First-principles data

We ran SCAN+rVV10 on tellurium dioxide (TeO2) (Pmc21, orthorhombic) and found that its volume is 14.9 A^3/atom. In the lab, TeO2 (P41212) shows a volume of 14.66 Å³/atom (diffraction).

We ran DFT (PBEsol) on YInO3 (Cm) and found that its average ε∞ is 4.813 and its directionally averaged long-wavelength refractive index is 2.194.

We ran DFT (PBEsol) on NaLi2VS2Se2 (Cmm2, orthorhombic) and found that its volume is 30.9 A^3/atom.

When Sc2PtGa3 (P3m1, trigonal) is calculated with PET-MAD-S 1.6 (machine-learned potential) (remark: without LO-TO splitting), the highest phonon wavenumber at q = 0 (without LO–TO splitting) is 245 cm-1.

We ran DFT (PBEsol) on NbMoSi4 (P4/mmm, tetragonal) and found that its E_form is -0.58 eV/atom.

When ordered InP0.5As0.25Sb0.25 (P3m1, trigonal) (-2% equibiaxial strain in (0001)) is calculated with r2SCANh+SOC, the calculated band gap is 0.40 eV.

We ran BEEF-vdW on Sn3PbSi2 (Imm2, orthorhombic) (+2.4% equibiaxial strain in (100)) and found that its calculated band gap is 0.00 eV.

We ran AM05 on SiGe (Fmmm) and found that its volume is 22.8 A^3/atom.

When Ti3WAl4 (C2, monoclinic) is calculated with MACE-MPA-0 (machine-learned potential), the frequency of the lowest Γ-point optical mode (negative values denote imaginary frequencies) is 82.67 cm-1.

We ran DFT (PBEsol) on CsCl-type iron monosilicide (+3% equibiaxial strain in (001)) and found that its volume is 10.6 A^3/atom.

When zinc blende mercury selenide (uniaxial strain ∥ [111]: -1.5%) is calculated with Stillinger-Weber (force field) (remark: without LO-TO splitting), the highest phonon wavenumber at q = 0 (without LO–TO splitting) is 218 cm-1. As measured, unstrained HgSe (F-43m) has a highest zone-centre phonon of 133 cm⁻¹ (90 K, Raman scattering).

When Mg2ScSn (P4/mmm, tetragonal) is calculated with DFT (LDA), the average DOS within approximately ±0.2 eV of the Fermi level is 0.372 states/eV per atom and the ⟨vF⟩ is 6.346 10⁵ m/s.

We ran hybrid DFT (HSE06) on Sc3In2GaN6 (P3m1, trigonal) (strained +2.25% in shear between [1-100] and [0001]) and found that its calculated direct band gap is 2.284 eV.

When Mg3Si2 (P4/mbm) is calculated with DFT (LDA), the average DOS within approximately ±0.2 eV of the Fermi level is 0.273 states/eV per atom.

We ran DFT (PBEsol) on ZnAlSbTe (R3m, rhombohedral) (remark: doubtful) and found that its average ε∞ is 10.51 and its directionally averaged long-wavelength refractive index is 3.241.

We ran DFT (r2SCAN) on Ba2CuS3 (Immm, orthorhombic) and found that its average DOS within approximately ±0.2 eV of the Fermi level is 0.113 states/eV per atom.

We ran WC on silicon carbide (SiC) (Imm2, orthorhombic) (+0.75% equibiaxial strain in (010)) and found that its calculated band gap is 0.34 eV. As measured, unstrained SiC (phase not stated) has a band gap of 2.86 eV (298 K, one of two polymorphs).

We ran PBEsol+D3(BJ) on 3R β-CuCNS (R3m) and found that its E_form is 0.19 eV/atom.

When Ta4ZnC2P (P-6m2, hexagonal) is calculated with hybrid DFT (HSE06), the E_form is -0.70 eV/atom.

When wurtzite ZnO (P63mc) is calculated with PET-OMat-S (machine-learned potential), the volume is 12.4 A^3/atom. In experiments on ZnO (P63mc), the volume is 11.80 Å³/atom (diffraction).

We ran DFT (r2SCAN) on K3BAsP (Cc, monoclinic) and found that its mean nearest-neighbour (NN) separation for phosphorus is 1.762 angstrom and its mean nearest-neighbour (NN) separation for arsenic is 1.876 angstrom.

We ran DFT (r2SCAN) on PtGaSi (F-43m, cubic) and found that its volume is 16.7 A^3/atom.

We ran DFT (PBEsol) on ordered InP0.5As0.5 (P3m1, trigonal) (-1.2% equibiaxial strain in (0001)) (remark: without LO-TO splitting) and found that its highest phonon wavenumber at q = 0 (without LO–TO splitting) is 325 cm-1.

We ran SevenNet-l3i5 (machine-learned potential) on HfCoZn (Cmcm) (+1.5% uniaxial strain along [100]) (remark: without LO-TO splitting) and found that its highest phonon wavenumber at q = 0 (without LO–TO splitting) is 246 cm-1.